Computed values

VMoCo2Si2 (Pmn21, No. 31), (100) slab, film thickness 3.5 Å | DFT-LDA (remark: doubtful: it includes the strain energy of another functional's geometry) | surface energy: 3.13 J/m2
Al2GaP2As (Imm2), (010) surface, 5.9 Å film | PBEsol+D3(BJ) | electron affinity: 5.06 eV
Y2HfGeO7 (Cm, No. 8), (010) slab, film thickness 9.3 Å | TPSS | calculated band gap: 3.98 eV
SnPbSi2Ge4 (Fmm2, No. 42) | GFN1-xTB (tight binding) | bulk modulus: 65 GPa
Zr4Si5Ge3 (Cm, No. 8) | MACE-MPA-0 (machine-learned potential) | shear modulus (Hill average): 102.8 GPa | Young's modulus (Hill average): 244.3 GPa | highest zone-centre vibration of the computed cell: 386.7 cm⁻¹ | energy of mixing from ZrGe2 and ZrSi2 in the Cmcm structure: 13.14 meV/atom | Poisson's ratio (Hill average): 0.188 | longitudinal speed of sound in a polycrystal: 6.780 km/s
rhombohedral NaNbO3 (R3c, No. 161) | PBE0@PBE | calculated smallest direct gap: 5.322 eV; vs measured: NaNbO3 (Pbcm): smallest direct gap 4.45 eV (295 K, spectroscopic ellipsometry)
Ni2AuBi (Fm-3m), (110) surface, 6.7 Å film | DFT (PBE) | calculated band gap: 0.00 eV
Ta2NbCo8Al (C2/m, No. 12) | r2SCAN meta-GGA (remark: doubtful: it includes the strain energy of another functional's geometry) | formation energy: -0.13 eV/atom
Al8Te4Se3S, nanosheet | DFT (PBEsol) | mean electron effective mass: 0.45 m_e
WMo3N2 (Imm2, No. 44), (100) slab, film thickness 4.2 Å | RPBE (remark: doubtful: it includes the strain energy of another functional's geometry) | surface energy: 1.82 J/m2
LiZn3 (P63/mmc, No. 194), Cu incorporated on the Li sublattice (Cu_Li), site fraction 1/6 | r2SCAN meta-GGA (remark: doubtful) | density of states within about 0.4 eV of the Fermi level: 0.206 states/eV per atom
rhombohedral BiFeO3, neutral Bi monovacancy (V_Bi), calculated in a cell of 40 atoms | RPBE | net spin moment of the cell: 1 μB | largest spin moment on one atom: 3.767 μB
GaN, (10-10) slab, film thickness 5.5 Å | DFT (PBEsol) | mean distance to the nearest neighbour: 1.845 Å | distance between the film's outermost nuclei: 3.653 Å | shortest distance between two atoms: 1.819 Å
BaCuO3 (P63/mmc, No. 194) | AM05 (remark: doubtful: it includes the strain energy of another functional's geometry) | formation energy: -1.36 eV/atom
hcp Ni (P63/mmc), (0001) surface, 4.0 Å film | CHGNet 0.3.0 (machine-learned potential) | surface energy: 1.82 J/m2; vs measured: Ni (Fm-3m): mean surface energy 1.82 J/m²
SnSi3Ge4 (P-43m, No. 215), Ga incorporated on the Sn sublattice (Ga_Sn), site fraction 1/4 | GFN1-xTB (tight binding) | calculated gap between filled and empty levels: 0.000 eV
4H-ZnS, (10-10) slab, film thickness 6.7 Å | HSE06@PBE | calculated smallest direct gap: 3.281 eV; vs measured: bulk ZnS (4H, P63mc): band gap 3.85 eV
MoSSe (P63mc), sheet, 2 layers | DFT-LDA (remark: doubtful) | ionization energy: 4.75 eV
galena (PbS) (Fm-3m, No. 225), (110) slab, film thickness 10.6 Å | HSE06 hybrid DFT | calculated band gap: 0.48 eV; vs measured: bulk PbS (Fm-3m): band gap 0.42 eV (300 K)
TiNbSi4 (Amm2, No. 38), (010) slab, film thickness 3.5 Å | DFT (PBE) (remark: doubtful: it includes the strain energy of another functional's geometry) | surface energy: 2.04 J/m2
Pb6TeSe2S3 (C2/m, No. 12) | DFT (PBEsol) (remark: doubtful: the gap is so narrow that the bands may be inverted) | hole mass (harmonic mean over directions): 0.100 m_e
MgZnHgTe3 (Imm2, No. 44), (100) slab, film thickness 6.7 Å | DFT (PBEsol) | electron affinity: 3.86 eV
Cu2BiSbS4 (Pmn21, No. 31) | r2SCAN meta-GGA | formation energy: -0.36 eV/atom
SiGe (Imm2) | DFT (PBEsol) | lattice constant a: 3.938 Å | lattice constant b: 11.78 Å | lattice constant c: 5.548 Å | density: 3.900 g/cm³ | mean distance to the nearest neighbour: 2.378 Å | shortest distance between two atoms other than H: 2.350 Å